| Compound | Symmetry | System | measured | Theory | Mean atomic volume [A^3/atom] |
|---|---|---|---|---|---|
| ReSnS₂Te₂ | Imm2 | - | - | PBEsol | 27 |
| BaTiTe₂H₂ | Pmm2 | - | - | PBE | 20 |
| Li₂ZnGe | F4̄3m | - | volume = 14.28 Å³/atom (diffraction) | PBE | 15 |
| HfTiNO | R3m | - | - | PBEsol | 11 |
| CdZnS2 | P3m1 | - | - | SevenNet-l3i5 (machine-learned potential) | 23 |
| CdSnO₂ | P4mm | - | - | PBE+D3(BJ) | 17 |
| RuCu₂Al₆ | Fmmm | - | - | PET-MAD-S 1.6 (machine-learned potential) | 16 |
| Au₄In₇Bi | Amm2 | +1.6% biaxial strain in the (100) plane | - | PBE | 26 |
| TiGeO₄ | P2₁/c | -4.5% uniaxial strain along [100] | - | PET-MAD-S 1.6+D3(BJ) (machine-learned potential) | 10 |
| NbWO₅ | I4mm | - | - | PBEsol | 18 |
| ordered PbS₀.₇₅Se₀.₂₅ | Pmmm | - | - | PET-OMat-S (machine-learned potential) | 28 |
| Ti₃HfCN₃ | Amm2 | +2.25% biaxial strain in the (100) plane | - | PET-OMat-S (machine-learned potential) | 11 |